[r²SCAN] SnSi₅C₆ in C2, +2.4% isotropic strain within the (100) plane: hole effective mass (harmonic mean over directions) = 0.488 m₀, strain energy = 19.96 meV/atom, ⟨σ∥⟩ (tension positive) = 11.62 GPa
[HSE06] BiAsSe₂Te in R3m: calculated VBM–CBM gap = 0.76 eV
[rVV10] Fe2PdMn in P3m1, +1% biaxial strain in the (0001) plane (remark: not the ground state; doubtful): calculated VBM–CBM gap = 0.00 eV
[rev-vdW-DF2] rocksalt GeC in Fm3̄m: density of states N(E) averaged over approximately EF ± 0.2 eV = 0.443 states/eV per atom, average Fermi velocity = 7.014 10⁵ m/s, relative total energy (Imm2 phase taken as zero) = 365.4 meV/atom
[PBEsol] lead titanium tin oxide Pb₂TiSnO₆ in P4mm, +2.4% isotropic strain within the (110) plane: lattice parameter a = 4.008 angstrom, lattice parameter c = 8.370 angstrom, mass per unit volume = 8.366 g/cm³, ⟨dNN⟩ = 2.080 angstrom, shortest Pb nearest-neighbour distance = 2.531 angstrom, maximum first-shell Pb–neighbour separation r_max = 3.118 angstrom
[r²SCAN] tantalum niobium nitride TaNbN₂ in P3m1: density of states N(E) averaged over approximately EF ± 0.4 eV = 0.248 states/eV per atom
[PBEsol] Ru in Im3̄m: density of states N(E) averaged over approximately EF ± 0.2 eV = 1.879 states/eV per atom, average Fermi velocity = 3.828 10⁵ m/s, E − E_fcc = 546.8 meV/atom
[LDA] Y₂Ga₂AlInN₆ in P1, -0.75% axial strain in the [001] direction: conduction-band effective mass = 0.38 m₀
[PBEsol+D3(BJ)] CsCl-type AgLi in Pm3̄m: elastic modulus C44 = 43.00 GPa
[PBE+U] potassium niobium vanadium oxide KNb₂VO₇ in Pmc2₁: mean atomic volume = 13.8 Å3/atom
[r²SCAN] Si3GeO8 in Pmmm, +0.5% uniaxial strain along [100]: hole effective mass (harmonic mean over directions) = 1.260 m₀, strain energy = 0.319 meV/atom, axial stress under uniaxial loading (tensile positive) = 2.904 GPa
[MS2] CsMnP in P4/nmm, spins ferromagnetic: density of states N(E) averaged over approximately EF ± 0.4 eV = 0.660 states/eV per atom, spin polarization P close to the Fermi level = -37.90 %, max. atomic spin moment ms = 1.935 μB; vs observed: CsMnP (P4/nmm): ordered moment = 3.55 μB (powder, for Mn, 5 K, neutron diffraction)
[PBEsol] lutetium indium gallium oxide LuInGa₂O₆ in P3̄m1: conduction-band effective mass = 0.28 m₀
[HSE06] vanadium oxide V₂O₅ in P1̄, +3% isotropic strain within the (100) plane: calculated VBM–CBM gap = 2.84 eV; vs observed: unstrained V2O5 (Pmmn): band gap = 2.1 eV
[PBEsol+D3] indium gallium sulfide In₃GaS₄ in P3m1 (remark: doubtful: it includes the strain energy of another functional's geometry): ΔEf = -0.62 eV/atom
[PBEsol] VCo3GeSi3 in R3: density of states N(E) averaged over approximately EF ± 0.2 eV = 0.920 states/eV per atom